HSE06 predicts that vanadium(III) oxide chloride (Pmmn) has a narrowing of the HSE06 gap on aligning the spins of 0.60 eV and a HSE06 gap with parallel spins of 2.43 eV.

HSE06 predicts that Ta₃As₂O₁₀F (C2) has a calculated band gap of 4.0 eV.

As measured, Ba2CuF6 (Cmce) has a volume of 15.09 Å³/atom (diffraction). r²SCAN+rVV10 predicts that Ba₂CuF₆ (Cmce) has a volume of 15 Å³ per atom.

PBE predicts that CsAl(OH)₄ (P4/n) has a volume of 14 Å³ per atom.

r²SCAN+rVV10 gives Ti₆Os₂Zn (Fmmm) a net magnetic moment of 0.0 μB per atom.

HSE06 gives Cs₂LiP (P6₃/mmc) a calculated least direct gap of 0.89 eV.

r2SCAN gives GdNiAl (P-62m) a largest atomic moment of 7.11 μB, a magnetisation of 1.56 T, a size of the spin polarisation at Fermi level of 5 % and a lead of parallel spins over the best other order of 0.0 meV per magnetic atom.

HSE06 gives NaMgBi (F4̄3m) a calculated least direct gap of 0.55 eV.

PBEsol, harmonic predicts that caesium hexachloroniobate(V) (F4̄3m) has a lowest optical phonon at Γ (negative if imaginary) by PBEsol of 33 cm⁻¹, a highest phonon at Γ without the LO shift by PBEsol of 357 cm⁻¹, a lowest phonon among the waves that double the cell (negative if imaginary) by PBEsol of 14 cm⁻¹, a most imaginary phonon (negative, or 0 if there is none) by PBEsol of 0 cm⁻¹, a top of the phonon spectrum by PBEsol of 378 cm⁻¹ and a mean phonon frequency by PBEsol of 149 cm⁻¹.

PBE gives ZnB2O4 (I-4) a calculated least direct gap of 5.14 eV.

r2SCAN predicts that ZrOsGe (P-62m) has a volume of 17 Å³ per atom.

r²SCAN+rVV10 predicts that Tl₂AgVSe₄ (Fddd) has a net magnetic moment of 0.0 μB per atom.

HSE06 gives pyroxene-type BiGaO₃ a calculated band gap of 3.1 eV.

r2SCAN predicts that Sm3Tl5 (Cmcm) has a volume of 28 Å³ per atom.

r2SCAN predicts that BaRu₂Ge₂ (I4/mmm) (no spin) has a formation energy of -0.5 eV per atom.

r²SCAN+U gives Na₂Co₅I₁₂ (P2/m) a formation energy of -0.5 eV per atom.

HSE06 predicts that sodium bisulfide (Imm2) has a calculated least direct gap of 4.39 eV.

r2SCAN predicts that K2La2Ti3O10 (I4/mmm) has a volume of 13 Å³ per atom.

HSE06 predicts that GePS (P222₁) has a calculated band gap of 2.5 eV.

r2SCAN predicts that SrSeO3 (P213) has a density of 4.24 g/cm³, an energy above competing phases of 52 meV/atom and a cohesive energy of 4.57 eV/atom.

Measurements on ScSi (CrB type, Cmcm) find a density of 3.36 g/cm³. PBE gives ScSi (Pm-3m) a density of 3.31 g/cm³, a cohesive energy of 4.75 eV/atom and a states at Fermi level of 1.22 per eV per atom.

r2SCAN predicts that La(CN2)Cl (P21/m) has an electronic permittivity by r2SCAN of 4.41.

r²SCAN+U predicts that Ac₂MnVO₆ (C2/m) has a net magnetic moment of 0.0 μB per atom.

PBEsol predicts that ordered Ba₀.₅Sr₀.₅S (R3̄m) (compare: mixture) has a volume in PBEsol of 29.10 Å³ per atom and a formation energy in PBEsol of -2.163 eV per atom.